r2SCAN+rVV10 gives Im-3m Na(100) on Fm-3m Co2FeAl(110), fit 3 a work of interfacial separation of 1.31 J m⁻², a shortest interatomic distance across the interface of 2.81 Å and a contact potential difference Φ(Na) − Φ(Co2FeAl) of -2.19 eV. r2SCAN+rVV10 predicts that a film of hexagonal GaN(0001)B on cubic BP(111)A, fit 2 has a work of interfacial separation of 4.66 J m⁻², a shortest interatomic distance across the interface of 1.59 Å and an interface dipole of -1.49 eV. r2SCAN+rVV10 with HSE06 band edges gives cubic Dy2O3(110)/cubic Ar(110) (remark: 4f levels left out) a valence-band offset (Dy2O3 minus Ar) of 5.45 eV and a conduction-band offset (Dy2O3 minus Ar) of 0.535 eV. r2SCAN+rVV10 gives a film of fcc Pt(111) on cubic Nb3Ge(110), fit 2 a work of interfacial separation of 6.17 J m⁻², a shortest interatomic distance across the interface of 2.55 Å and a contact potential difference Φ(Pt) − Φ(Nb3Ge) of 2.09 eV. r2SCAN+rVV10 predicts that Pm-3m TiRu(111) on P4/nmm WO3(001) (remark: this method failed a lab check: work of separation) has a work of interfacial separation of 2.78 J m⁻². r2SCAN+rVV10 with HSE06 band edges gives the Ni(111)–GaSe monolayer interface (remark: this method failed a lab check: a barrier's change between two contacts, against spectra) an n-SBH of 0.893 eV and a p-SBH of 2.09 eV. r2SCAN+rVV10 gives a film of bcc Nb(110) on perovskite GdScO3(001) (remark: this method failed a lab check: work of separation) a work of interfacial separation of 2.26 J m⁻². r2SCAN predicts that β-gallium oxyhydroxide has a theoretical E_g of 4.09 eV. When GaO(OH) (α, Pnma) is measured, the optical gap is 5.27 eV (direct allowed transition, sol-gel dip-coated film on quartz, UV-VIS absorption). r2SCAN+rVV10 predicts that a film of hexagonal Ti(0001) on monoclinic Lu2SiO5(11-1), fit 2 (remark: this method failed a lab check: work of separation) has a work of interfacial separation of 1.95 J m⁻². r2SCAN+rVV10 predicts that a film of L12 Ni3Si(110) on columbite MgNb2O6(010) (remark: this method failed a lab check: work of separation) has a work of interfacial separation of 1.79 J m⁻². r2SCAN+rVV10 with HSE06 band edges gives a cubic TaIr3(100) contact to cubic PtP2(100) (remark: this method failed a lab check: a barrier's change between two metals on one substrate) an n-SBH of 1.02 eV and a p-SBH of 0.735 eV. r2SCAN+rVV10 gives a film of tetragonal TiAl(101) on c-BN(110) (remark: this method failed a lab check: work of separation) a work of interfacial separation of 2.61 J m⁻². r2SCAN+rVV10 with HSE06 band edges predicts that rhombohedral AgScO2(01-12)/cubic CaTe(100) has a valence-band offset (AgScO2 minus CaTe) of -1.60 eV and a conduction-band offset (AgScO2 minus CaTe) of -0.101 eV. r2SCAN gives Sc5Si3 (P6_3/mcm) a formation energy per atom of -0.81 eV atom⁻¹. Measurements on Sc5Si3 (P63/mcm) find a formation enthalpy of -719.1 kJ/mol (solute-solvent drop calorimetry at 1473 K). r2SCAN+rVV10 with HSE06 band edges predicts that a tetragonal HfH2(101) contact to chalcopyrite AgAlTe2(101), fit 2 (remark: this method failed a lab check: a barrier's change between two metals on one substrate) has an n-SBH of 0.757 eV and a p-SBH of 1.21 eV. r2SCAN+rVV10 with HSE06 band edges predicts that a cubic TiN(100) contact to orthorhombic CaNb2O4(100) (remark: this method failed a lab check: a barrier's change between two metals on one substrate) has an n-SBH of 1.21 eV and a p-SBH of 0.879 eV. r2SCAN predicts that orthorhombic zinc germanium nitride has an average volume per atom of 11.3 A^3/atom. When it is measured, the volume is 11.40 Å³/atom (diffraction). r2SCAN+rVV10 gives a film of tetragonal K2MgH4(001) on cubic Lu2O3(110) a work of interfacial separation of 0.655 J m⁻², a shortest interatomic distance across the interface of 2.21 Å and an interface dipole of -0.903 eV. r2SCAN+rVV10 gives a film of fcc Pt(100) on orthorhombic TiP2S6(100), fit 2 a shortest interatomic distance across the interface of 2.18 Å and an interface dipole of 0.450 eV. HSE06 with r2SCAN's spin-orbit shift gives a bilayer with PbO on top of BiOI a theoretical band gap of BiOI of 2.01 eV and a theoretical band gap of PbO of 3.56 eV. r2SCAN+rVV10 gives a film of cubic PbSe(110) on rhombohedral LaAlO3(11-20) a work of interfacial separation of 0.616 J m⁻², a shortest interatomic distance across the interface of 2.47 Å and an interface dipole of -0.238 eV. r2SCAN+rVV10 predicts that a film of monoclinic CuAl(11-2) on pyrochlore La2Zr2O7(110) (remark: this method failed a lab check: work of separation) has a work of interfacial separation of 0.987 J m⁻². HSE06+SOC gives the interface of Mg0.1875Cd0.0625Zn0.75O with Mg0.3125Cd0.0625Zn0.625O, coherently strained to (10−10)-oriented Mg0.1875Cd0.0625Zn0.75O (remark: this method failed a lab check: barrier for holes) a valence-band offset (Mg0.1875Cd0.0625Zn0.75O minus Mg0.3125Cd0.0625Zn0.625O) of 0.00705 eV. r2SCAN+rVV10 predicts that a film of B2 HoRh(110) on trigonal Ni2In3(10-10) has a work of interfacial separation of 2.44 J m⁻², a shortest interatomic distance across the interface of 2.48 Å and a contact potential difference Φ(HoRh) − Φ(Ni2In3) of -0.555 eV.